Calculated properties

At the LDA level, Cd2HgSTe2 in C2 shows an E_form of -0.30 eV/atom.

At the HSE06 level, TiMoN in P4/nmm shows a lowest zone-center optical phonon frequency (negative if imaginary) of 146.6 cm^-1.

At the PET-OMat-S (machine-learned potential) level, HgCd2S2Te in Imm2 (+1.5% isotropic strain within the (010) plane) shows a strain energy of 3.068 meV per atom and a direction-averaged in-plane stress σip (positive for tension) of 1.117 GPa.

At the PBEsol level, L21 InPd2Mn (under 5 GPa pressure) shows a total magnetic moment per atom of 1.02 μB/atom.

According to MS0, cesium potassium sodium selenide (CsKNa2Se2) in P4mm (in the unit cell of CsKNa2S2) has a theoretical smallest valence-to-conduction band gap at the same k-point of 3.237 eV.

At the PBEsol level, intermetallic Ti3MoRu2 in P4/mmm shows an electronic density of states near the Fermi level (within about 0.2 eV) of 0.660 states/eV per atom, an arithmetic mean of the Voigt and Reuss shear moduli of 87.64 GPa, a Hill Young's modulus EH of 231.6 GPa, an elastic tensor component C11 of 358.7 GPa, an elastic tensor component C12 of 159.9 GPa and an elastic tensor component C13 of 134.1 GPa.

In the lab, Nb3Sb (Pm-3n) shows a volume of 18.24 Å³/atom (diffraction). According to HSE06, A15 Nb3Sb has a volume per atom of 18.1 Å3/atom.

According to HSE06, W4SeS3Te4 in Pm (remark: doubtful: it includes the strain energy of another functional's geometry) has an alloy formation enthalpy from the R3m parent compounds WSTe and WSeTe of -0.848 meV per atom.

At the PBEsol level, intermetallic RhIn6 in P4/mmm shows a volume per atom of 23.4 Å3/atom.

According to PBEsol+D3(BJ), 4H-silicon carbide (-3.6% biaxial (0001) strain at constant perpendicular cell length) has a strain energy of 58.45 meV per atom and a direction-averaged in-plane stress σip (positive for tension) of -26.48 GPa.

At the PBEsol level, Sc2In3GaN6 in C2/m shows a theoretical band-gap energy of 1.43 eV.

According to PBEsol, cesium strontium fluoride (Cs2SrF4) in I4/mmm (-1% isotropic strain within the (001) plane) (remark: without LO-TO splitting) has an ω_max(Γ) of 385 cm^-1.